DFT-PBEsol predicts that PdCeMg (space group P-62m) has a density of states N(E) averaged over approximately E_F ± 0.4 eV of 3.082 states/eV per atom, a near-E_F spin polarization of 47.96 % and a highest spin magnetic moment among all atomic sites of 0.621 Bohr magnetons.
DFT-r2SCAN predicts that a substitutional zirconium impurity (Zr_Li) in metallic lithium (space group Im-3m) (on 1 of 54 sublattice sites) has a substitution energy E_sub of 2.03 eV.
DFT-PBEsol gives an atomically thin sheet of Sn2GeSe6 a formation enthalpy of -0.26 eV/atom.
DFT-PBE gives FeRu(110) surface (space group Pm-3m) (film thickness 4.2 Å) a density of states N(E) averaged over approximately E_F ± 0.2 eV of 1.465 states/eV per atom, a near-E_F spin polarization of 6.54 % and a highest spin magnetic moment among all atomic sites of 2.790 Bohr magnetons.
PET-MAD-S 1.6+D3(BJ) (machine-learned potential) gives 3R-molybdenum(IV) sulfide (space group R3m) a Voigt–Reuss–Hill shear modulus of 40.71 GPa, a Hill Young's modulus E_H of 99.55 GPa, an elastic modulus C11 of 241.6 GPa, an elastic modulus C12 of 72.13 GPa, an elastic modulus C13 of 7.65 GPa and an elastic modulus C33 of 50.43 GPa. Experimentally, MoS2 (R3m) has a C33 of 48.3 GPa (extrapolated to the bulk, at room temperature, by Raman spectroscopy of interlayer modes, on thin flakes of 2 to 13 layers). Experimentally, MoS2 (phase not stated) has a Young's modulus of 270 GPa (single and few-layer).
DFT-PBEsol predicts that a (111)-oriented slab of In2Au (about 11 Å thick, with tin in place of the outermost indium) has a workfunction of 4.25 eV.
DFT-r2SCAN gives a niobium dopant on a titanium site (Nb_Ti) (14-fold site) in Ti2GeSi3 (space group P2/c) (doped with 25% niobium) a density of states N(E) averaged over approximately E_F ± 0.4 eV of 0.274 states/eV per atom.
vdW-DF-cx gives LiNa3H4 (space group Pm-3m) a bulk modulus B_0 of 23 GPa.
DFT-PBE gives the (001) surface of CoGa2 (space group P4/mmm) (11.4 Å film) an E_surf of 1.13 J/m^2.
DFT-PBEsol gives Co2La2O3Se2(100) surface (space group I4/mmm) (film thickness 6.0 Å) (remark: not the ground state) a ⟨d_NN⟩ of 2.187 Å, an extent of the slab's atomic coordinates along the surface normal of 4.023 Å and a minimum atomic pair distance r_min of 1.829 Å.
PET-OMat-S (machine-learned potential) gives neutral carbon at an interstitial site (C_i) in rock-salt hafnium mononitride (space group Fm-3m) (32-atom simulation cell, Hf-rich chemical potentials) a formation enthalpy of 4.20 eV.
DFT (LDA) predicts that a silicon dopant on an arsenic site (Si_As) in InGaAsSb (space group P3m1) (on 1 of 9 sublattice sites) has a cell parameter a of 4.252 Å, a lattice parameter c of 7.027 Å, an average nearest-neighbor distance at the 4-coordinate dopant site of 2.495 Å and a relative change in volume per atom of -0.574 %.
DFT-PBE gives Au2Sr(11-20) surface (space group P6/mmm) (film thickness 7.2 Å) an E_surf of 0.70 J/m^2.
r2SCAN+rVV10 gives an atomically thin sheet of SnGeBi4S8 (space group C2/m) (2L) an electron affinity of 5.29 eV.
rev-vdW-DF2 gives N substituting for C (site 2 of 5) in Sn6C5Ge (space group P3m1) (6.67% N) a cell parameter a of 3.660 Å, a lattice parameter c of 18.73 Å, an average nearest-neighbor distance at the 4-coordinate dopant site of 2.237 Å and a relative change in volume per atom of 0.462 %.
DFT-PBEsol predicts that chalcopyrite cadmium germanium diphosphide(110) surface (space group I-42d) (film thickness 8.1 Å) has an electron affinity of 4.51 eV. Experimentally, CdGeP2 (chalcopyrite, I-42d) has an electron affinity of 3.98 eV.
rev-vdW-DF2 predicts that an atomically thin sheet of Ge2Sb2S5 (space group P-3m1) (1-layer-thick film) has a calculated band-gap energy of 0.67 eV.
DFT (LDA) predicts that marcasite iron disulphide(010) surface (film thickness 13.5 Å) (remark: doubtful) has a VBM depth below vacuum of 5.29 eV.
RPBE gives In2BAs3(100) surface (space group Imm2) (film thickness 5.9 Å) (remark: doubtful: it includes the strain energy of another functional's geometry) an E_surf of 0.26 J/m^2.
DFT-PBEsol gives the (100) surface of Hf3Ge2 (space group P4/mbm) (3.6 Å film) a ⟨d_NN⟩ of 2.742 Å, an extent of the slab's atomic coordinates along the surface normal of 2.071 Å and a minimum atomic pair distance r_min of 2.632 Å.
DFT-PBE gives an arsenic dopant on a sulfur site (As_S) in indium(II) sulfide (space group Pnnm) (doped with 12.5% arsenic) (remark: doubtful: the moment doesn't fit the electron count, so bands are partly filled on this k-mesh) a M_tot per cell of 0.687 Bohr magnetons and a highest spin magnetic moment among all atomic sites of 0.148 Bohr magnetons.
PBE0@PBE gives AlGaInAs3(010) surface (space group Imm2) (film thickness 8.3 Å) a VBM depth below vacuum of 5.75 eV.
HSE06@PBE predicts that InAl5P3As3(010) surface (space group Cm) (film thickness 6.0 Å) has a calculated lowest direct bandgap of 1.058 eV.
WC predicts that Ni2Ge3(10-10) surface (space group P-3m1) (film thickness 10.5 Å) has a workfunction of 4.48 eV.